Simulation summary

Task: estimate the r²SCAN result for Tl replacing Al (Tl(Al)) in Al4Ga4Fe4Sc in I4/mmm (dopant: Tl, 25%).
Answer: mean density of states in a window of roughly ±0.4 eV centred on EF 0.492 states/eV per atom, spin polarization near EF -30.28 %, total spin magnetic moment of the cell 8.038 Bohr magnetons and largest local spin magnetic moment μ_spin 2.276 Bohr magnetons

Task: estimate the r2SCAN+rVV10 result for Pb substituting for W in WAl5 in P6322 (1 in 8).
Answer: mean density of states in a window of roughly ±0.4 eV centred on EF 0.288 states/eV per atom

Task: estimate the HSE result for ZnLaPO(101) surface in P4/nmm (7.3-Å-thick slab).
Answer: calculated lowest direct bandgap 1.988 eV
In experiments on bulk ZnLaPO (P4/nmm), the band gap is 1.5 eV (approximate).

Q: What does SevenNet-0 (machine-learned potential) give for P substituting for N (site 4 of 5) in Sc3GaAlN5 in R3m (1 in 20)?
A: The energy of substitution is 2.7 eV.

Q: What does GGA-PBEsol give for a neutral vacant S site (Va(S)) in barium hafnium sulfide in R-3c (30-atom supercell) (remark: doubtful)?
A: The total spin magnetic moment of the cell is 0.413 Bohr magnetons and the largest local spin magnetic moment μ_spin is 0.028 Bohr magnetons.

Task: estimate the LDA result for Na2BaSrB2O6 in Cm (remark: doubtful: it includes the strain energy of another functional's geometry).
Answer: enthalpy of mixing ΔH_mix from the C2/m end members NaBaBO3 and NaSrBO3 5.748 meV/atom

Task: estimate the vdW-DF2 result for a neutral vacant Br site (Va(Br)) in TaOCl2Br in C2/m (30-atom supercell).
Answer: total spin magnetic moment of the cell 1 Bohr magnetons and largest local spin magnetic moment μ_spin 0.319 Bohr magnetons

Task: estimate the HISS result for CrCu8 in I4/mmm.
Answer: net spin moment 0.5 μB/atom

Q: What does r²SCAN give for Pt5Co4Fe in Pmmm?
A: The mean density of states in a window of roughly ±0.2 eV centred on EF is 0.689 states/eV per atom, the spin polarization near EF is -57.24 % and the largest local spin magnetic moment μ_spin is 3.342 Bohr magnetons.

Q: What does r²SCAN give for P replacing Ir (P(Ir)) in IrBa2O4 in I4/mmm (substitution level 1/5) (remark: doubtful: it includes the strain energy of another functional's geometry)?
A: The energy of substitution is -4.3 eV.

Task: estimate the r²SCAN result for ZrTe2 in C2/m.
Answer: K0 55 GPa

Q: What does r2SCAN+SOC give for AlAg6(11-20) surface in R-3 (7.6-Å-thick slab)?
A: The mean density of states in a window of roughly ±0.2 eV centred on EF is 0.353 states/eV per atom.

Task: estimate the GGA-PBEsol result for a neutral Fe-on-Al antisite defect (Fe(Al)) in AlCoFe4 in P4/mmm (24-atom supercell).
Answer: mean density of states in a window of roughly ±0.4 eV centred on EF 1.036 states/eV per atom, spin polarization near EF 0.54 %, total spin magnetic moment of the cell 41.75 Bohr magnetons and largest local spin magnetic moment μ_spin 2.537 Bohr magnetons

Q: What does HSE06+D3(BJ) give for Te replacing S (Te(S)) (site 6 of 8) in AsS2 in P21 (dopant: Te, 3.12%)?
A: The calculated max. energy gap near EF is 1.818 eV and the calculated E_gap (HOMO-LUMO) is 1.818 eV.

Q: What does optPBE-vdW give for InRbP(010) surface in C2/m (8.3-Å-thick slab) (remark: doubtful: it includes the strain energy of another functional's geometry)?
A: The E_surf is 0.5 J/m^2.

Task: estimate the r2SCAN+D3(BJ) result for a two-dimensional (2D) nanosheet of AlAuClBr3 in P1 (2L) (remark: doubtful).
Answer: conduction band minimum below the vacuum level 4.0 eV

Q: What does GGA-PBEsol give for P replacing S (P(S)) (site 2 of 6) in SnPbS2 in P1 (substitution level 1/12)?
A: The a-axis length is 4.092 Å, the lattice constant b is 7.079 Å, the lattice constant c is 10.88 Å, the average nearest-neighbor distance at the 6-coordinate dopant site is 2.855 Å and the per-atom volume change ΔV/V0 is -0.927 %.

Task: estimate the PET-MAD-S 1.6 (machine-learned potential) result for Y5AgSe4 in C2/m.
Answer: Voigt–Reuss–Hill shear modulus 29.66 GPa, VRH Young's modulus 78.34 GPa, ν (Hill average) 0.321, longitudinal sound speed in the polycrystalline material 4.380 km/s, transverse elastic wave velocity in the polycrystal 2.251 km/s and Debye temperature from elastic constants 258.0 K

Task: estimate the HSE result for the (101) surface of Hf5MoRu4 in P4/mmm (9.5 Å film).
Answer: electron work function 3.6 eV

Task: estimate the r²SCAN result for Al replacing Zn (Al(Zn)) (next to 4 Ta and 8 Zn) in Zn3Ta in P4/mmm (substitution level 1/24).
Answer: mean density of states in a window of roughly ±0.4 eV centred on EF 0.261 states/eV per atom

Task: estimate the GGA-PBEsol result for Zr replacing vanadium (Zr(V)) in VNb7 in I4/mmm (substitution level 1/4).
Answer: energy of substitution 0.2 eV

Q: What does vdW-DF3-opt2 give for GaNi2Mg3 in Fd-3m?
A: The mean density of states in a window of roughly ±0.4 eV centred on EF is 0.455 states/eV per atom.

Q: What does HSE give for strontium orthosilicate(010) surface in P21/m (14.2-Å-thick slab)?
A: The calculated lowest direct bandgap is 5.046 eV.

Q: What does HSEsol give for monoclinic FeAsO4 in P21/c (remark: not the ground state)?
A: The calculated max. energy gap near EF is 3.671 eV, the calculated E_gap (HOMO-LUMO) is 3.671 eV and the largest local spin magnetic moment μ_spin is 4.084 Bohr magnetons.
When it is measured, the ordered moment is 4.01 μB (for Fe, 4.2 K, time-of-flight neutron powder diffraction).